Formula, Space group, Case, Functional, Remark, IP [eV], experiment
MoSe2, -, sheet, HSE06@PBE, -, 5.42, -
(11-20) PbMgSeTe surface, R3m, 6.4 Å film, HSE06 hybrid DFT, -, 5.03, -
(11-20) 2H-zinc sulphide surface, -, 5.7 Å film, DFT-LDA, -, 6.43, ZnS (phase not stated): ionisation energy 7.5 eV
epsilon-gallium selenide, -, "ultrathin sheet, 4 layers", HSE06@PBE, -, 5.53, GaSe (P-6m2): ionisation energy 5.4 eV (ultraviolet photoemission in ultrahigh vacuum)
wurtzite CdS, P63mc, "(11-20) surface, 4.1 Å film", r2SCAN meta-GGA, -, 6.41, CdS (P63mc): ionisation energy 7.21 eV
(100) tetragonal STO surface, I4/mcm, 11.1 Å film, GGA-PBE, -, 6.18, "SrTiO3 (cubic perovskite, Pm-3m): ionisation energy 7.5 eV ((001) face, photoelectron spectroscopy)"
(10-10) SnSi5C6 surface, P31m, 9.5 Å film, DFT-LDA, -, 5.88, -
(110) mercury telluride surface, F-43m, 11.5 Å film, GGA-PBEsol, -, 4.83, HgTe (F-43m): ionisation energy 5.5 eV (photoelectric threshold)
HfSSe, -, "neutral Se-on-S antisite in a sheet, 36-atom cell", GGA-PBE, -, 5.79, -
(11-20) NaYbS2 surface, R-3m, 3.9 Å film, HSE06 hybrid DFT, 4f levels left out, 6.40, -
YScAlN3, P3m1, "(11-20) surface, 4.7 Å film", GGA-PBEsol, -, 3.45, -
(11-20) cadmium silicon arsenide surface, R3m, 8.3 Å film, DFT-LDA, -, 4.98, -
diamond cubic Si, Fd-3m, "(001) surface, 10.9 Å film, hydrogen-capped", GGA-PBE, -, 5.02, -
(100) Pb3Cd2Te5 surface, C2/m, 12.8 Å film, GGA-PBEsol, -, 4.87, -
ZnSiPAs, -, "(11-20) thin film, about 8 Å thick (on the ordered crystal's own axes), with Bi for the outermost As", GGA-PBEsol, -, 4.03, -
NbSe2Br2, -, "Hf atom occupying a Nb lattice site (HfNb) in a sheet, 1 in 6", HSE06@PBE, -, 5.41, -